Computed values

wurtzite ZnO (P63mc), -0.75% biaxial strain in the (0001) plane by DFT (PBE) → lattice constant a 3.262 Å, lattice constant c 5.343 Å, density 5.488 g/cm³, mean distance to the nearest neighbour 1.998 Å, shortest distance from Zn to its first shell of neighbours 1.998 Å, longest distance from Zn to its first shell of neighbours 2.006 Å; vs expt.: unstrained ZnO (P63mc): a = 3.252, c = 5.203 Å; unstrained ZnO (zincite, P63mc): density = 5.6 g/cm³ (synthetic)
monoclinic Pb₂SSe (C2/m, No. 12) by DFT (r2SCAN) → lattice constant a 14.26 Å, lattice constant b 4.297 Å, lattice constant c 7.437 Å, density 7.779 g/cm³, mean distance to the nearest neighbour 3.018 Å, β of the conventional cell 99.97 °
delafossite PdCoO2 (R-3m), -1.5% uniaxial strain along [11-20] by DFT (PBEsol) → lattice constant a 2.813 Å, lattice constant c 17.67 Å, density 8.201 g/cm³, mean distance to the nearest neighbour 1.904 Å, shortest distance from O to its first shell of neighbours 1.878 Å, longest distance from O to its first shell of neighbours 1.982 Å; vs expt.: unstrained PdCoO2 (delafossite 3R, R-3m): a = 2.831, c = 17.746 Å (hexagonal setting, powder X-ray diffraction)
tetragonal Mn₂AsCl (P4mm, No. 99), biaxially strained by +1.2% in the (001) plane by rev-vdW-DF2 → lattice constant a 3.949 Å, lattice constant c 5.250 Å, density 4.466 g/cm³, mean distance to the nearest neighbour 2.433 Å, shortest distance from As to its first shell of neighbours 2.458 Å, longest distance from As to its first shell of neighbours 2.458 Å
trigonal Sn₃HfS₂Se₆ (P3m1, No. 156), biaxially strained by +0.8% in the (0001) plane by PBE+D3(BJ) → lattice constant a 3.800 Å, lattice constant c 23.81 Å, density 5.980 g/cm³, mean distance to the nearest neighbour 2.676 Å, shortest distance from Sn to its first shell of neighbours 2.625 Å, longest distance from Sn to its first shell of neighbours 2.720 Å
orthorhombic bismuth trifluoride (BiF₃) (Pnma, No. 62), biaxially strained by -4.5% in the (001) plane by DFT (PBE) → lattice constant a 6.255 Å, lattice constant b 6.785 Å, lattice constant c 5.524 Å, density 7.534 g/cm³, mean distance to the nearest neighbour 2.277 Å, shortest distance from F to its first shell of neighbours 2.238 Å; vs expt.: BiF3 (Pnma): a = 6.56, b = 7.017, c = 4.845 Å (powder XRD, on the paper's own axes); unstrained BiF3 (phase not stated): density = 8.25 g/cm³ (293 K)
monoclinic W₄SeTe₇ (Pm, No. 6), biaxially strained by +1.5% in the (001) plane by r2SCAN+D3(BJ) → lattice constant a 6.299 Å, lattice constant b 3.525 Å, lattice constant c 13.93 Å, density 9.172 g/cm³, mean distance to the nearest neighbour 2.725 Å, shortest distance from W to its first shell of neighbours 2.646 Å
orthorhombic Ti₃HfO₈ (Cmmm, No. 65) by DFT (PBE) → lattice constant a 6.622 Å, lattice constant b 6.666 Å, lattice constant c 6.078 Å, density 5.571 g/cm³, mean distance to the nearest neighbour 1.976 Å
tetragonal Zn₃Mg₂O₅ (I-4m2, No. 119) by DFT (PBE) → lattice constant a 3.283 Å, lattice constant c 22.82 Å, density 4.386 g/cm³, mean distance to the nearest neighbour 1.994 Å, shortest distance from Mg to its first shell of neighbours 1.984 Å, longest distance from Mg to its first shell of neighbours 1.985 Å
orthorhombic chromium vanadate (CrVO₄) (Cmmm, No. 65), -2% axial strain in the [001] direction by DFT (PBE) → lattice constant a 6.399 Å, lattice constant b 6.472 Å, lattice constant c 2.824 Å, density 4.740 g/cm³, mean distance to the nearest neighbour 1.908 Å, shortest distance from O to its first shell of neighbours 1.908 Å
rhombohedral BTO, biaxially strained by +1.5% in the (0001) plane by DFT (PBEsol) → lattice constant a 5.743 Å, lattice constant c 6.925 Å, density 5.874 g/cm³, mean distance to the nearest neighbour 2.057 Å, shortest distance from O to its first shell of neighbours 1.878 Å, longest distance from O to its first shell of neighbours 1.878 Å; vs expt.: unstrained BaTiO3 (P4mm): density = 6 g/cm³ (300 K); unstrained BaTiO3 (R3m): a = 5.657, c = 6.957 Å (diffraction)
hexagonal GaBP₂ (P-6m2, No. 187) by rVV10 → lattice constant a 3.636 Å, lattice constant c 7.398 Å, density 2.793 g/cm³, mean distance to the nearest neighbour 2.099 Å